kesterite copper zinc tin selenide in I-4, biaxially strained by -0.75% in the (001) plane / PET-OMAD-S+D3(BJ) (machine-learned potential) / volume per atom: 21.8 Å³ per atom [experimental value: unstrained Cu2ZnSnSe4 (I-42m): volume = 22.93 Å³/atom (diffraction)]
NiSc6Te2 in P-62m, -1.6% [11-20] uniaxial strain / GGA-PBEsol / length of lattice vector a: 7.706 angstrom / unit-cell edge length c: 3.697 angstrom / density ρ: 5.163 g/cm^3 / average nearest-neighbor distance: 2.790 angstrom / minimum first-shell distance around Ni: 2.576 angstrom / longest Ni bond length in the first coordination shell: 2.652 angstrom [experimental value: unstrained NiSc6Te2 (P-62m): a = 7.741 Å (polycrystal, 295 K, powder X-ray diffraction)]